When Ni<sub>3</sub>In<sub>2</sub>Se in P-6m2, No. 187 is calculated with r²SCAN+rVV10, the energy of formation is -0.18 eV/atom.
Measurements on GeO2 (phase not stated) find a formation enthalpy of -580 kJ/mol (298 K). We ran r²SCAN+U on germanium oxide (GeO<sub>2</sub>) in P-3m1, No. 164 and found that its energy of formation is -1.75 eV/atom.
We ran r²SCAN+rVV10 on scandium monotelluride (ScTe) in P-6m2, No. 187 and found that its energy of formation is -1.30 eV/atom.
We ran DFT-r2SCAN on GeOF<sub>2</sub> in Pna2<sub>1</sub>, No. 33 and found that its energy of formation is -2.24 eV/atom.
We ran DFT-r2SCAN on KSnF3 in Pnma and found that its energy of formation is -2.66 eV/atom.
We ran DFT-r2SCAN on TbNiGeH<sub>2</sub> in P6<sub>3</sub>/mmc, No. 194 and found that its energy of formation is -0.68 eV/atom.
In the lab, Ni3Sb (δ, Pmmn) shows a formation enthalpy of -75.3 kJ/mol. When Ni<sub>3</sub>Sb in I4/mmm, No. 139 is calculated with DFT-r2SCAN, the energy of formation is -0.09 eV/atom.
We ran DFT-r2SCAN on CuAlSi<sub>2</sub>P<sub>4</sub> in I-4, No. 82 and found that its energy of formation is -0.41 eV/atom.
When Si<sub>13</sub>C<sub>12</sub>N in R3, No. 146 is calculated with DFT-r2SCAN, the energy of formation is -0.32 eV/atom.
We ran r²SCAN+rVV10 on defect chalcopyrite CdAl2S4 in I-4 and found that its energy of formation is -1.15 eV/atom.
Experiment gives Ti2N (P42/mnm) a formation enthalpy of -397.4 kJ/mol (handbook value quoted as experimental). When Ti2N in Pbcn is calculated with DFT-PBEsol, the energy of formation is -1.41 eV/atom.
We ran DFT-r2SCAN on NbW<sub>3</sub> in Fm-3m, No. 225 and found that its energy of formation is -0.06 eV/atom.